Simulation summary

WC predicts that orthorhombic ZrSi3O8 in C222 has a theoretical minimum direct band gap of 4.462 eV. DFT (PBE) gives cubic Ba2TiSnO6 in Fm-3m (remark: doubtful) a harmonic mean of the directional hole effective masses of 1.144 m₀. DFT (PBEsol) predicts that a nanosheet of WSeTe (+0.5% biaxial strain in its plane) (remark: without LO-TO splitting) has a highest Γ-point phonon frequency of 283 cm-1. DFT (PBE) predicts that TiMoN2 in P3m1 has a DOS within ~0.4 eV of EF of 0.452 states/eV per atom and an energy difference ΔE with respect to the P-6m2 arrangement having 12% dissimilar-atom pairs of -0.447 meV atom⁻¹. DFT-LDA gives antiperovskite Mn3GaC a DOS within ~0.2 eV of EF of 0.786 states/eV per atom, a spin polarisation near the Fermi level of -23.56 % and a largest local spin magnetic moment μ_spin of 1.203 μB. In the lab, it shows an ordered moment of 1.8 μB (cubic perovskite type, for Mn, 4.2 K, antiferromagnetic state, neutron diffraction). DFT (PBE) gives theta-Ga2Cu in P4/mmm a V/N of 17.2 Å^3/atom. Measurements on Ga2Cu (P4/mmm) find a volume of 15.59 Å³/atom (diffraction). DFT (PBEsol) predicts that rutile GeO2 in P42/mnm (+1% biaxial strain in the (001) plane) has a (001) out-of-plane strain of -0.600 %. MACE-MPA-0 (machine-learned potential) predicts that K2TaBiO6 in Fm-3m has a bulk modulus K of 121 GPa. DFT (PBEsol) predicts that trigonal Hf3Mo2WC3N3 in P31m (-2% biaxial strain in the (0001) plane) has a (0001) out-of-plane strain of 0.654 %. MACE-MPA-0+D3(BJ) (machine-learned potential) gives 3R-tungsten disulfide (+1.6% uniaxial strain along [11-20]) a V/N of 17.9 Å^3/atom. Measurements on unstrained WS2 (R3m) find a volume of 17.74 Å³/atom (diffraction). DFT (PBEsol) predicts that tetragonal TiCo2Al in P4/mmm has a net magnetization of 0.15 μB/atom. Measurements on TiCo2Al (Heusler) find a saturation moment per atom of 0.185 μB. DFT (PBEsol) predicts that a nanosheet of ZrNBr (zirconium nitride bromide) (on the lattice of ZrNCl) has a theoretical minimum direct band gap of 2.050 eV.